Simulation summary

We ran r²SCAN on MnCo2Ge (space group Fm-3m) (-0.8% biaxial strain in the (001) plane) and found that its total magnetic moment per atom is 1.26 Bohr magnetons per atom. In the lab, unstrained MnCo2Ge (Fm-3m) shows a saturation moment per atom of 1.25 μB (polycrystal, 4.2 K, magnetisation at 70 kOe).
When Heusler Co<sub>2</sub>MnSi is calculated with HSE06, the total magnetic moment per atom is 1.26 Bohr magnetons per atom. In experiments on Co2MnSi (Fm-3m), the saturation moment per atom is 1.27 μB.
We ran PBEsol on Mn<sub>4</sub>SiV<sub>3</sub> (space group R-3m) (+2% [1-100] uniaxial strain) and found that its total magnetic moment per atom is 0.12 Bohr magnetons per atom.
When FeGaO<sub>4</sub> (space group I4<sub>1</sub>md) (biaxially strained by +0.8% in the (001) plane) is calculated with r²SCAN, the total magnetic moment per atom is 0.00 Bohr magnetons per atom.
We ran PBEsol on Ag<sub>8</sub>Ti<sub>5</sub>V (space group Cmmm) (+2.4% biaxial (001) strain at constant perpendicular cell length) (remark: not the ground state) and found that its total magnetic moment per atom is 0.15 Bohr magnetons per atom.
When AlCo<sub>3</sub>Sc<sub>2</sub> (space group P6<sub>3</sub>/mmc) (in the unit cell of Sc<sub>2</sub>Co<sub>3</sub>In) is calculated with LDA, the total magnetic moment per atom is 0.39 Bohr magnetons per atom.
We ran PBEsol on Hf<sub>2</sub>Mn<sub>3</sub>Nb (space group R-3m) and found that its total magnetic moment per atom is 0.32 Bohr magnetons per atom.
When alpha-oxygen (C2/m symmetry prior to optimization) is calculated with LDA, the total magnetic moment per atom is 1.00 Bohr magnetons per atom.
When CoLa<sub>2</sub>Sn (space group Pnma) is calculated with PBEsol, the total magnetic moment per atom is 0.14 Bohr magnetons per atom.
When Na2CoF2Cl2 (space group C2/m) (spins 90° spiral) is calculated with HSE06, the total magnetic moment per atom is 0.00 Bohr magnetons per atom.
We ran TASK on MgVO3 (space group Cmcm) and found that its total magnetic moment per atom is 0.20 Bohr magnetons per atom.
When F<sub>6</sub>NiRu (space group R-3) is calculated with r²SCAN, the total magnetic moment per atom is 0.50 Bohr magnetons per atom.
When MnC18N5H16O4 (space group P-1) (+4.5% uniaxial strain along [001], other dimensions held) is calculated with HSE06, the total magnetic moment per atom is 0.09 Bohr magnetons per atom.
We ran v2-sregTM on Mg2FeIr4Ge3 (space group P-4m2) and found that its total magnetic moment per atom is 0.32 Bohr magnetons per atom.
We ran LDA on CuGe<sub>2</sub>MnSr (space group I-4m2) (+3% strain along the [001] axis, no transverse cell relaxation) and found that its total magnetic moment per atom is 0.56 Bohr magnetons per atom.
When Ge<sub>2</sub>NbV (space group P-6m2) (under 5 GPa pressure) is calculated with r²SCAN, the total magnetic moment per atom is 0.50 Bohr magnetons per atom.
We ran PBEsol on Co<sub>3</sub>FeNi<sub>4</sub> (space group Immm) and found that its total magnetic moment per atom is 1.24 Bohr magnetons per atom.
We ran r²SCAN on MgO<sub>10</sub>P<sub>2</sub>V<sub>2</sub> (space group C2/m) (-1% [010] uniaxial strain) and found that its total magnetic moment per atom is 0.13 Bohr magnetons per atom.
We ran r²SCAN+rVV10 on MnS<sub>3</sub>Se<sub>3</sub>Sn<sub>2</sub> (space group Cm) (+1.5% biaxial (001) strain at constant perpendicular cell length) and found that its total magnetic moment per atom is 0.33 Bohr magnetons per atom.
We ran r²SCAN on AgCo<sub>4</sub>W<sub>3</sub> (space group P3m1) (in the unit cell of Ti<sub>3</sub>Co<sub>4</sub>Ag) and found that its total magnetic moment per atom is 0.72 Bohr magnetons per atom.
We ran SOGGA on Ce2Li2O2TeS (space group Imma) and found that its total magnetic moment per atom is 0.25 Bohr magnetons per atom.
When L10 FeNi (space group P4/mmm) (under +3.38% shear between [001] and [100]) is calculated with SCAN+rVV10, the total magnetic moment per atom is 1.74 Bohr magnetons per atom. Experiment gives unstrained Fe0.5Ni0.5 (alloy, Fm-3m) a saturation moment per atom of 1.56 μB (single crystal, 300 K, disordered, volume magnetization).
We ran HSE06 on NpSn<sub>3</sub> (space group Pm-3m) (biaxially strained by +4.5% in the (001) plane) and found that its total magnetic moment per atom is 0.00 Bohr magnetons per atom.
We ran optPBE-vdW on F<sub>6</sub>NiRb (space group R-3m) and found that its total magnetic moment per atom is 0.12 Bohr magnetons per atom.